First-principles data

Calculations on Al3As2Sb (P3m1) (uniaxial [0001] strain of +1.5%, laterally clamped) with PET-MAD-S 1.6 (machine-learned potential) yield a frequency of the lowest Γ-point optical mode (negative values denote imaginary frequencies) of 57.46 cm-1. When unstrained Mg4Ta2O9 (P-3c1) is measured, the volume is 10.82 Å³/atom (diffraction). With PET-OMat-S (machine-learned potential), we obtain for corundum-type Mg4Ta2O9 (+3% equibiaxial strain in (11-20)) a V/N of 11.5 Å3/atom. Calculations on Ti3Ni3Al2 (Pm) (-1% equibiaxial strain in (001)) with DFT-LDA yield a D(E) averaged from about 0.2 eV below to about 0.2 eV above E_F of 0.863 states/eV per atom. Calculations on 2H-zinc selenide (uniaxial strain ε = +0.5% along [0001]) with DFT (PBE) yield a strain energy per atom of 0.096 meV/atom and a σ_uniaxial (tensile > 0) of 0.477 GPa. With PET-OMat-S (machine-learned potential), we obtain for a two-dimensional (2D) nanosheet of ordered PtSe0.5Te0.5 (in the unit cell of Pt2STe) (remark: without LO-TO splitting) an ω_max(Γ) of 191 cm-1. Calculations on PbSi4C5 (P3m1) with RPBE yield a computed energy gap of 0.50 eV. In experiments on unstrained Cu0.75Ni0.25 (alloy, Fm-3m), the band gap is 0 eV (metallic, no gap). With DFT (PBE), we obtain for NiCu3 (Pmmm) (-1.2% equibiaxial strain in (001)) a computed energy gap of 0.00 eV. With DFT (PBEsol), we obtain for CaZn3O4 (R3m) (uniaxial strain ε = -2.4% along [11-20]) a conduction-band effective mass of 0.22 m_e. Calculations on Ni5AuZn6 (Pmmm) with r2SCAN meta-GGA yield a D(E) averaged from about 0.4 eV below to about 0.4 eV above E_F of 0.320 states/eV per atom. With PET-OMat-S (machine-learned potential), we obtain for TaWTi2Si4 (Pmm2) a V/N of 15.3 Å3/atom. Calculations on CuZnSi2O6 (R3) with SevenNet-l3i5 (machine-learned potential) yield a single-crystal elastic constant C44 of 6.28 GPa and a polycrystalline Poisson's ratio ν (Hill average) of 0.412. Calculations on Fe2CoMn (P4/mmm) with PET-OMat-S (machine-learned potential) yield a V/N of 11.1 Å3/atom. With DFT (PBE), we obtain for Li2MnFeO4 (P2) a V/N of 9.2 Å3/atom. With MACE-MPA-0 (machine-learned potential), we obtain for ordered HfGe0.5Si0.5O4 (I-4) (+2% equibiaxial strain in (100)) a V/N of 10.5 Å3/atom. With WC, we obtain for ThAu2 (P6/mmm) (pressurized to 3 GPa) a D(E) averaged from about 0.2 eV below to about 0.2 eV above E_F of 0.606 states/eV per atom and an average electron speed at the Fermi level of 4.902 10⁵ m/s. Calculations on ordered Sn0.25Ge0.75O2 (Cmmm) (uniaxial strain ε = -2.4% along [010]) with rigid-ion Morse (force field) yield a V/N of 9.8 Å3/atom.